First-principles data

## ordered Mg₀.₅Zn₀.₂₅Hg₀.₂₅Se (space group Cm), uniaxial strain ε = -2% along [100]
HSE06 results
volume: 26.0 Å³/atom

## AsGeSe (space group Pnna), uniaxial strain ε = +3% along [100]
r2SCAN+D3(BJ) results
a-axis lattice constant: 5.235 angstrom
b-axis lattice constant: 10.04 angstrom
c-axis lattice parameter: 11.76 angstrom
mass per unit volume: 4.869 g/cc
mean distance to the closest neighbouring atom: 2.395 angstrom
shortest Se–neighbor distance in the first coordination shell: 2.363 angstrom
lab value: AsGeSe (Pnna): a = 5.062, b = 10.117, c = 11.687 Å (diffraction, on the paper's own axes); unstrained AsGeSe (Pnna): density 5.03 g/cm³ (X-ray density, X-ray diffraction)

## HgSnSeTe (space group P63mc)
HLE17 results
hole effective mass (harmonic mean over directions): 0.415 m_e

## BaScCoO6 (space group P312)
PBEsol results
computed band gap: 0.00 eV

## C₅H₅FIN (space group P2₁/m), 1.5 GPa
HSE06+D3 results
remark: doubtful
hole effective mass (harmonic mean over directions): 1.710 m_e

## Fe4Co2SiGe (space group P-4m2), +4.5% shear strain between [001] and [100]
r2SCAN results
net spin moment: 1.39 μB/atom

## Al₃CuRh (space group I4mm)
v2-sregTM results
density of states N(E) averaged over approximately EF ± 0.2 eV: 0.397 states/eV per atom

## Sc4SbTe4 (space group I4/m)
r2SCAN results
density of states N(E) averaged over approximately EF ± 0.2 eV: 0.361 states/eV per atom

## Au₄Mg₃Ta (space group P4/mmm), lattice parameters set to Mg₃HfAu₄ values
PBEsol results
C33: 121.2 GPa
C44: 64.00 GPa
Poisson's ratio from the Hill-averaged bulk and shear moduli: 0.328
polycrystalline longitudinal sound velocity: 3.427 km/s
transverse sound velocity vt of the polycrystalline aggregate: 1.734 km/s
ΘD (elastic): 221.9 K

## CaFeO₆Sb₂ (space group R3)
PET-OMat-S (machine-learned potential) results
lowest optical phonon frequency at Γ (imaginary shown as negative): 130.5 cm-1

## Al₃AsGaN₃ (space group P3m1)
PBEsol results
volume: 13.1 Å³/atom

## ordered Ta₁.₅Nb₀.₅O₅ (space group Cm)
GLLB-SC results
remark: doubtful
electron band mass: 0.60 m_e

## C₂Mo₃N₂Ti₅ (space group C2)
HSE06 results
computed band gap: 0.00 eV

## CuMo₃PtTiW₂ (space group Pm)
EAM (force field) results
B0: 239 GPa

## Bi₂CoHf₄Zr₂ (space group Amm2)
HISS results
density of states N(E) averaged over approximately EF ± 0.2 eV: 0.436 states/eV per atom

## Pd3Co (space group P63/mmc), +1.5% biaxial strain in the (0001) plane
MEAM (force field) results
strain energy Es: 8.147 meV atom⁻¹
mean biaxial stress (tension positive): 6.064 GPa